First-principles data

With DFT (r2SCAN), we obtain for Hg4SSe2Te (space group R3m) a volume of 30 Å^3/atom.
Calculations on CrAu4 (space group C2/m) with DFT-PBEsol yield a N(E) within ~0.4 eV of E<sub>F</sub> of 0.475 states/eV per atom and a highest spin magnetic moment among all atomic sites of 3.449 μ_B. When CrAu4 (Au4X structure, I4/m) is measured, the ordered moment is 3.2 μB (for Cr, literature magnetic measurement).
Calculations on Al<sub>10</sub>TaW (space group #149) with DFT (r2SCAN) yield a volume of 15 Å^3/atom.
With MACE-MPA-0 (machine-learned potential), we obtain for CsCdN3O6 (space group R3) an E<sub>f</sub> of -0.8 eV per atom.
With PET-OMAD-S (machine-learned potential), we obtain for Bi<sub>2</sub>Ca<sub>2</sub>SeSr<sub>2</sub> (space group #139) an E<sub>f</sub> of -1.2 eV per atom.
With hybrid DFT (HSE06), we obtain for calcium metavanadate (space group #123) a crystallographic density D<sub>x</sub> of 3.945 g/cm3, an average nearest-neighbor distance ⟨d<sub>NN</sub>⟩ of 1.909 Å, a lattice parameter a of 3.666 Å, a unit cell dimension c of 7.452 Å and a mean V-site bond distance (CN = 6) of 1.848 Å.
With DFT (LDA), we obtain for CsH<sub>8</sub>Pd<sub>2</sub>Rb<sub>3</sub> (space group #81) a m<sub>e</sub>* of 1.01 mₑ.
With DFT (LDA), we obtain for NSn<sub>2</sub>Zn (space group #194) a volume of 17 Å^3/atom.